First-principles data

Q: What does PBE+D3(BJ) give for fluorite-type SiO₂?
A: The calculated energy band gap is 2.03 eV.
In experiments on SiO2 (amorphous, fused silica), the band gap is 9.0 eV (298 K).

Task: estimate the HSE06@PBE result for wurtzite SiC ((0001) in-plane biaxial strain of +1.5%, no out-of-plane cell relaxation).
Answer: calculated energy band gap 3.34 eV
As measured, unstrained SiC (2H, P63mc) has a band gap of 3.2 eV.

Q: What does HSE06@PBE give for Ag2TaNbO6 (R3)?
A: The calculated energy band gap is 3.65 eV.

Q: What does PBE+D3(BJ) give for WSTe (R3m) (P = 2 GPa)?
A: The calculated energy band gap is 0.43 eV.

Q: What does PBEsol give for Ca₅OSe₄ (I4/mmm)?
A: The calculated energy band gap is 1.63 eV.

Task: estimate the PBE+D3 result for rutile GeO2 (P42/mnm) (at 15 GPa).
Answer: calculated energy band gap 1.50 eV
Measurements on GeO2 (rutile, P42/mnm) at ambient pressure find a band gap of 4.68 eV (10 K, optical absorption).

Task: estimate the HSE06@PBE result for PbSrCl₄ (P4/nmm).
Answer: calculated energy band gap 4.36 eV

Q: What does PBE+D3(BJ) give for W2MoS3Se3 (Cm) (-0.75% biaxial strain in the (001) plane)?
A: The calculated energy band gap is 0.84 eV.

Task: estimate the PBE result for AlGa₃As₄ (Cm) (uniaxial [001] strain of +1.5%).
Answer: calculated energy band gap 0.60 eV
In experiments on Ga0.75Al0.25As (alloy, F-43m), the band gap is 1.81 eV (film, 300 K, direct, reflectivity).

Q: What does PBEsol give for AlSb (P4/mmm) (cell parameters taken from GaSb)?
A: The calculated energy band gap is 0.00 eV.
In the lab, unstrained AlSb (zincblende, F-43m) shows a band gap of 1.6 eV (0 K).

Task: estimate the PBEsol0 result for Al₃GaN₄ (P4̄3m) ([001]–[110] shear strain: +1.8%).
Answer: calculated energy band gap 5.22 eV
In the lab, Al0.75Ga0.25N (alloy, wurtzite, P63mc) shows a band gap of 5.25 eV (film, 300 K, deep-UV photoluminescence).

Task: estimate the HSE06 result for Hf3S4Se2 (P-3m1) (-1% biaxial strain in the (0001) plane) (remark: doubtful: the step to a band edge, which was taken from another method's bands, may not hold here).
Answer: calculated energy band gap 0.58 eV